When Cs$_{2}$MgH$_{4}$ (I4/mmm) (+0.8% [100] uniaxial strain) is calculated with SevenNet-l3i5+D3(BJ) (machine-learned potential) (remark: without LO-TO splitting), the top zone-centre optical mode is 1039 1/cm. When CuRh$_{3}$ (I4/mmm) is calculated with WC, the calculated bandgap is 0.0 eV. When In$_{3}$RhGa$_{2}$ (Immm) is calculated with PBEsol, the cell volume per atom is 20 Å^3/atom. When K2RhO2F (P-3m1) is calculated with r2SCAN (remark: without LO-TO splitting), the top zone-centre optical mode is 516 1/cm. When Cs$_{2}$SrMg$_{2}$S$_{4}$ (C2/m) is calculated with revTPSS, the calculated direct gap E$_{g}$,dir is 2.987 eV. We ran PBEsol on La$_{4}$SeS$_{3}$Cl$_{4}$ (Pm) and found that its directionally averaged hole effective mass (harmonic mean) is 0.696 m₀, its G$_{Hill}$ is 32.40 GPa, its Hill-averaged Young's modulus is 84.42 GPa, its highest Γ-point phonon frequency of the simulation cell is 262.8 1/cm, its alloy formation enthalpy from the Pnma parent compounds LaSeCl and LaSCl is 3.181 meV atom⁻¹ and its Hill-averaged Poisson ratio is 0.303. When Al2S2Te (I41md) is calculated with LDA (remark: doubtful), the directionally averaged hole effective mass (harmonic mean) is 1.684 m₀. When rhombohedral ZnIn$_{2}$S$_{4}$ (R3m) (+0.5% (0001) biaxial strain) is calculated with optB88-vdW+U, the cell volume per atom is 23 Å^3/atom. Experiment gives unstrained ZnIn2S4 (R3m) a volume of 22.65 Å³/atom (diffraction). We ran r2SCAN on LuCoC2 (Amm2) (+0.75% shear strain between [001] and [010]) and found that its frequency of the lowest Γ-point optical mode (negative values denote imaginary frequencies) is 171.9 1/cm. We ran LDA on VPd (P4/mmm) and found that its DOS within ~0.2 eV of E$_{F}$ is 0.893 states/eV per atom, its average band velocity magnitude at E$_{F}$ is 4.047 10⁵ m/s, its G$_{Hill}$ is 112.0 GPa, its Hill-averaged Young's modulus is 290.8 GPa, its elastic stiffness c11 is 465.9 GPa and its elastic stiffness c12 is 86.90 GPa. When TaN (P$\bar{6}$2m) (at 2 gigapascals) is calculated with r2SCAN, the cell volume per atom is 11 Å^3/atom. In the lab, TaN (P-62m) at ambient pressure shows a volume of 11.34 Å³/atom (diffraction). We ran rVV10 on Y$_{2}$GeBr$_{2}$ (R$\bar{3}$m) and found that its E$_{f}$ is -1.6 eV per atom. When CaNiAsN (P4/nmm) is calculated with PET-OMat-S (machine-learned potential), the cell volume per atom is 15 Å^3/atom. We ran PBEsol on AlPbP (P3m1) and found that its DOS within ~0.2 eV of E$_{F}$ is 0.429 states/eV per atom. We ran MACE-MPA-0 (machine-learned potential) on PdSn2 (Pnnm) (remark: without LO-TO splitting) and found that its top zone-centre optical mode is 181 1/cm. When Al$_{4}$NP$_{2}$As (P$\bar{4}$m2) is calculated with LDA, the cell volume per atom is 17 Å^3/atom. We ran r2SCAN on Ba$_{2}$ScAuO$_{4}$ (P4/mmm) and found that its directionally averaged hole effective mass (harmonic mean) is 0.993 m₀. When LaAuAl5 (P4/mmm) is calculated with SCAN+rVV10, the DOS within ~0.2 eV of E$_{F}$ is 0.275 states/eV per atom. We ran r2SCAN on Cr$_{2}$Mn$_{3}$Al (P4/mmm) ((001) plane strained biaxially by +3%, remaining dimensions unchanged) and found that its mean nearest-neighbor separation is 2.444 Å, its shortest Cr–neighbor distance in the first coordination shell is 2.394 Å and its largest Cr–ligand distance in the first coordination shell is 2.503 Å. We ran mBEEF on HgSbAs (P3m1) and found that its calculated bandgap is 0.0 eV. When ordered In$_{0.2}$Ga$_{0.8}$P (I$\bar{4}$m2) is calculated with PET-OMat-S (machine-learned potential), the E$_{f}$ is -0.4 eV per atom. We ran r2SCAN on Ba$_{3}$InO (Pm$\bar{3}$m) and found that its DOS within ~0.2 eV of E$_{F}$ is 0.955 states/eV per atom, its direction-averaged Drude plasma frequency is 3.193 eV and its bulk resistivity × MFP, directional mean is 16.61 10⁻¹⁶ Ω m². We ran r2SCAN on hexagonal Ni$_{3}$Sn and found that its frequency of the lowest Γ-point optical mode (negative values denote imaginary frequencies) is 102.4 1/cm. We ran HSE06+D3(BJ) on rhombohedral Bi$_{2}$Te$_{3}$ (R$\bar{3}$m) and found that its calculated bandgap is 0.6 eV. Experiment gives it a band gap of 0.13 eV (trigonal).